{"formula": "Y2Ge2O5", "sg": "P-3m1", "xc": "rev-vdW-DF2", "electron effective mass [m0]": 0.42}
{"formula": "NbTiCSi", "sg": "#160", "xc": "SevenNet-l3i5 (machine-learned potential)", "polycrystalline shear modulus in the Voigt-Reuss-Hill approximation [GPa]": 68.80, "Hill-averaged Young's modulus [GPa]": 180.1, "elastic tensor component C11 [GPa]": 238.4, "elastic tensor component C12 [GPa]": 89.19, "elastic tensor component C13 [GPa]": 127.7, "elastic tensor component C33 [GPa]": 257.6}
{"formula": "W2GeSiO8", "sg": "#12", "xc": "DFT (PBEsol)", "ΔH_f [eV/atom]": -2.07}
{"formula": "HfFe6Ge6-type Sn6Mn6Lu", "case": "no spin", "xc": "DFT (PBE)", "volume per atom [Å³/atom]": 16.8}
{"formula": "IrOTe", "sg": "#156", "xc": "DFT (PBEsol)", "ΔH_f [eV/atom]": -0.01}
{"formula": "MoPtSeTe3", "sg": "#156", "xc": "DFT (PBEsol)", "density of states N(E) averaged over approximately E_F ± 0.2 eV [states/eV per atom]": 0.410}
{"formula": "Al3AsSb2", "sg": "#115", "case": "+0.75% uniaxial strain along [001]", "xc": "DFT (PBE)", "mean transverse strain ε_trans [%]": -0.236}
{"formula": "Y2MgGeO6", "sg": "#123", "case": "on the lattice of MgLa2GeO6", "xc": "DFT (PBEsol)", "avg. NN distance r_NN [Å]": 2.028, "avg. NN distance at the Y site (12 neighbors) [Å]": 2.735}
{"formula": "NbNBr", "sg": "#156", "xc": "PBE+D3(BJ)", "crystallographic density D_x [g cm⁻³]": 5.940, "avg. NN distance r_NN [Å]": 2.275, "a [Å]": 3.303, "c-axis length [Å]": 5.527, "avg. NN distance at the N site (3 neighbors) [Å]": 2.024}
{"formula": "Hf2S3O", "sg": "#4", "case": "-2.4% biaxial strain in the (100) plane, other dimensions held", "xc": "DFT (PBE)", "mean in-plane normal stress in the tension-positive convention [GPa]": -5.684}
{"formula": "AlB2P2As", "sg": "#156", "case": "+3% biaxial strain in the (10-10) plane", "xc": "DFT (PBEsol)", "volume per atom [Å³/atom]": 15.1}
{"formula": "FeNi", "sg": "#166", "case": "-2% uniaxial strain along [11-20]", "xc": "DFT (PBEsol)", "magnetization M [μB per atom]": 1.52, "measured": "unstrained FeNi (alloy, Fm-3m): saturation moment per atom 1.64 μB (magnetic induction)"}
{"formula": "high-temperature clinoenstatite (MgSiO3)", "sg": "#15", "case": "+1.5% biaxial strain in the (001) plane", "xc": "DFT (r2SCAN)", "energy difference ΔE with respect to the unstrained lattice [meV/atom]": 2.807, "mean in-plane normal stress in the tension-positive convention [GPa]": 3.054}
{"formula": "HfN", "sg": "#194", "xc": "DFT (PBE)", "remark": "without LO-TO splitting", "highest Γ-point phonon frequency [1/cm]": 642}
{"formula": "antiperovskite ZnCNi3", "case": "+1% biaxial strain in the (001) plane", "xc": "LDA (VWN)", "density of states N(E) averaged over approximately E_F ± 0.2 eV [states/eV per atom]": 0.831}
{"formula": "rock-salt CdS", "sg": "Fm-3m", "xc": "DFT (LDA)", "longitudinal acoustic velocity (polycrystalline average) [km s⁻¹]": 4.826, "speed of sound (shear waves, polycrystal) [km s⁻¹]": 2.522, "elastic-constant Debye temperature T_D [K]": 313.6, "measured": "CdS (P63mc): longitudinal speed of sound 4.5 km/s (300 K), transverse speed of sound 1.8 km/s (300 K); CdS (wurtzite, P63mc): Debye temperature 215 K (calorimetric, low-temperature limit)"}
{"formula": "Ta2PdS3Se3", "case": "two-dimensional (2D) nanosheet, +2.4% uniaxial strain in its plane, at right angles to a shortest lattice vector", "xc": "MACE-MPA-0 (machine-learned potential)", "energy difference ΔE with respect to the unstrained lattice [meV/atom]": 5.254, "uniaxial stress as force per unit width (positive for tension) [N/m]": 1.991}
{"formula": "MoSiC2", "sg": "#156", "xc": "MACE-MPA-0 (machine-learned potential)", "remark": "without LO-TO splitting", "highest Γ-point phonon frequency [1/cm]": 711}
{"formula": "CSi3", "sg": "P3m1", "case": "+2.4% biaxial strain in the (0001) plane", "xc": "DFT (r2SCAN)", "volume per atom [Å³/atom]": 15.3}
{"formula": "NbReS4", "case": "sheet", "xc": "HSE06@PBE", "theoretical E_g [eV]": 1.89}
{"formula": "ZrPbO3", "sg": "#99", "xc": "DFT (PBE)", "volume per atom [Å³/atom]": 15.0, "measured": "ZrPbO3 (Pbam): volume 14.25 Å³/atom (300 K, diffraction)"}
{"formula": "Cd2SeTe", "sg": "P3m1", "case": "-1% biaxial strain in the (11-20) plane", "xc": "PET-MAD-S 1.6 (machine-learned potential)", "lowest optical phonon frequency at Γ (imaginary shown as negative) [1/cm]": 27.83}
{"formula": "Hf2SiGe", "sg": "Pmmm", "xc": "DFT (LDA)", "density of states N(E) averaged over approximately E_F ± 0.2 eV [states/eV per atom]": 0.419}
{"formula": "Hf2GeSiO8", "sg": "#47", "xc": "DFT (PBE)", "volume per atom [Å³/atom]": 10.9}